At the PET-OMat-S (machine-learned potential) level, monoclinic V3Al3BiSb2 (space group C2) shows a bulk modulus of 115 GPa.
At the MACE-MPA-0 (machine-learned potential) level, monoclinic Cs4Si2As3P (space group Cm) shows a bulk modulus of 23 GPa.
When CdSe (wurtzite, P63mc) is measured, the bulk modulus is 53 GPa. At the PBE level, sphalerite-type CdSe shows a bulk modulus of 45 GPa.
At the GFN1-xTB (tight binding) level, monoclinic Al6Ga2PAs7 (space group Cm) shows a bulk modulus of 65 GPa.
When Fe (alpha (bcc), Im-3m) is measured, the bulk modulus is 164 GPa (powder, 298 K, X-ray diffraction in diamond anvil cell). At the LDA level, cubic Fe (space group Fm-3m) (remark: doubtful) shows a bulk modulus of 344 GPa.
At the PBE level, InTaO2S2 (space group Cmmm) shows a bulk modulus of 106 GPa.
At the PBEsol level, rhombohedral BeSiP2 (space group R3m) shows a bulk modulus of 94 GPa.
According to PBEsol, monoclinic ScAlB2N4 (space group Pm) has a bulk modulus of 219 GPa.